First-principles data

[DFT (r2SCAN)] orthorhombic La₄In₅Se₁₃ in Pbam, #55, keeping the La₄In₅S₁₃ lattice: K0 = 104 GPa
[hybrid DFT (HSE06)] scheelite-type BaMoO₄: calculated electronic band gap = 5.71 eV; vs experiment: optical gap 4.47 eV (scheelite, powder, ball-milled 30 min at 850 rpm, crystallite size 27 nm, UV-Vis absorption)
[M11] MgTe in Fm-3m, -0.5% uniaxial strain along [001]: calculated electronic band gap = 5.87 eV; vs experiment: unstrained MgTe (phase not stated): band gap 3.5 eV (approximate)
[MS-B86bl] cubic MoFe₃ in Pm3̄m, #221: atomic volume = 11.6 Å3/atom
[hybrid DFT (HSE06)] tetragonal V₇Ru in I4/mmm, #139: atomic volume = 12.9 Å3/atom
[r2SCAN+rVV10] FeMoO4Cl in P4/nmm: atomic volume = 16.6 Å3/atom; vs experiment: volume 16.24 Å³/atom (diffraction)
[hybrid DFT (HSE06)] GaB₃N₂P₂, two-dimensional structure, uniaxial strain εyy = -1%, y in-plane and ⊥ shortest lattice vector (remark: doubtful): valence band maximum below the vacuum level = 5.83 eV
[hybrid DFT (HSE06)] rhombohedral GeSb₆S₁₀ in R3̄m, #166: calculated electronic band gap = 0.80 eV